Ba2N in R-3m, No. 166
functional: LDA
density of electronic states g(E) within roughly 0.2 eV on either side of the Fermi level: 0.688 states/eV per atom
mean Fermi speed: 2.905 10⁵ m/s

w-BN in P6_3mc, No. 186, (10-10)-plane biaxial strain: +1%
functional: PBE
volume: 6.1 Å3/atom
measured: unstrained BN (F-43m): volume = 5.91 Å³/atom (diffraction)

sulvanite-type Cu3S4Ta in P-43m, No. 215
functional: PBE
volume: 21.4 Å3/atom

C2NbSi in R3m, No. 160
functional: LDA
density of electronic states g(E) within roughly 0.2 eV on either side of the Fermi level: 0.474 states/eV per atom
mean Fermi speed: 3.305 10⁵ m/s

Co2FO6Ta2 in Fd-3m, No. 227
functional: PBE+U
net spin moment: 0.53 μB per atom

ScNbH2 in Pmmm, +2.4% biaxial strain in the (100) plane
functional: PBE
remark: without LO-TO splitting
highest Γ-point phonon frequency: 1357 cm^-1

Mg3PbS2Se2 in Cmmm, No. 65
functional: PBEsol
v_t (polycrystal): 2.752 km s⁻¹
Θ_D (elastic): 329.4 K

fluorite CdF2, same cell size and shape as CaF2
functional: SevenNet-0 (machine-learned potential)
bulk elastic modulus: 83 GPa
measured: unstrained CdF2 (fluorite, Fm-3m): bulk modulus = 105.4 GPa (295 K, adiabatic, ultrasonic pulse)

L12 Au3Ag in Pm-3m
functional: EAM (force field)
speed of sound (longitudinal, polycrystalline): 3.395 km s⁻¹
v_t (polycrystal): 1.366 km s⁻¹
Θ_D (elastic): 179.8 K

Ti2CoCu in P4/mmm
functional: PET-OMat-S (machine-learned potential)
volume: 13.7 Å3/atom

SbSeTh in P4/nmm, No. 129
functional: r2SCAN
cell length a: 4.289 Å
cell length c: 8.789 Å
crystallographic density D_x: 8.890 g/cm³
mean NN distance: 3.038 Å

CO3Tl2 in C2/m, No. 12, +4.5% (010) biaxial strain, out-of-plane dimension fixed
functional: mBJ
m_e*: 0.77 m_0